Simulation summary

r2SCAN run on YAu2Si2 (I4/mmm), sheared by +2.25% between the [110] and [001] axes finished: calculated band gap = 0.0 eV
PBEsol run on In2BAl2Sb5 (Imm2) finished: modulus of rigidity (Hill average) = 28.10 GPa, polycrystalline Young's modulus (Hill) = 71.77 GPa, ν (Hill average) = 0.277, empirically estimated Vickers hardness = 4.243 GPa, longitudinal acoustic velocity (polycrystalline average) = 4.162 km s⁻¹, transverse wave speed cT in a polycrystalline solid = 2.311 km s⁻¹
r2SCAN run on K2BaSrI6 (R3), -1.5% (0001) biaxial strain, out-of-plane dimension fixed finished: static εr = 6
AM05 run on Hf3TiCN3 (Pm-3m) finished: E_f = -1.8 eV per atom
HSE06 run on Ti2ZrZn3 (P4/mmm) (remark: doubtful: it includes the strain energy of another functional's geometry) finished: E_f = -0.2 eV per atom
r2SCAN run on Zn2PN3 (Cmc21), +2% biaxial strain in the (010) plane, other dimensions held finished: lowest optical phonon frequency at Γ (imaginary shown as negative) = 125.8 cm^-1, orientationally averaged electronic relative permittivity εr,∞ = 5.103, long-wavelength refractive index n∞ averaged over polarisation directions = 2.259
r2SCAN run on PtCoO2 (R-3m), -1.5% biaxial strain in the (10-10) plane finished: a = 2.838 Å, c lattice constant = 17.52 Å, calculated density = 11.82 g/cm^3, avg. NN distance rNN = 1.902 Å, distance from cobalt to the closest atom in its first coordination shell = 1.879 Å, first-shell Co bond distance (max.) = 1.891 Å [measured: unstrained PtCoO2 (delafossite, R-3m): a = 2.82, c = 17.8 Å]
vdW-DF run on TiRhBi (F-43m) finished: calculated band gap = 0.7 eV
HSE06 run on NbNi4 (I4/m) finished: DOS within ~0.2 eV of EF = 0.594 states/eV per atom, modulus of rigidity (Hill average) = 75.86 GPa, polycrystalline Young's modulus (Hill) = 204.3 GPa, c11 = 303.8 GPa, c12 = 167.2 GPa, c13 = 192.3 GPa
PBEsol run on Zn2InSb2 (P-3m1) (remark: without LO-TO splitting) finished: highest Γ-point phonon frequency = 151 cm^-1
r2SCAN run on In4GaAsSb4 (Imm2), ε_biax = -1.2% in the (001) plane finished: a = 4.462 Å, lattice constant b = 4.462 Å, c lattice constant = 32.30 Å, calculated density = 5.635 g/cm^3, avg. NN distance rNN = 2.729 Å, distance from antimony to the closest atom in its first coordination shell = 2.680 Å
SevenNet-l3i5 (machine-learned potential) run on Ni5AlAs (P4/mmm) finished: E_f = -0.4 eV per atom
r²SCAN+SOC run on InGa4P2Sb3 (R3m), at p = 2 GPa finished: DOS within ~0.2 eV of EF = 0.016 states/eV per atom
HSE06 run on Al3Ga2Sb2As3 (Cm), ε_biax = -1% in the (001) plane finished: calculated smallest valence-to-conduction band gap at the same k-point = 1.722 eV, E(ε) − E(0) = 2.011 meV/atom, half-trace of the in-plane stress tensor (compression negative) = -1.288 GPa
optB86b-vdW run on 1T-HfSe2 (P-3m1) finished: calculated band gap = 0.4 eV [measured: band gap 1.1 eV]
rVV10 run on H2HgNCl (Pmma), -0.5% uniaxial strain parallel to [010] (remark: without LO-TO splitting) finished: highest Γ-point phonon frequency = 3238 cm^-1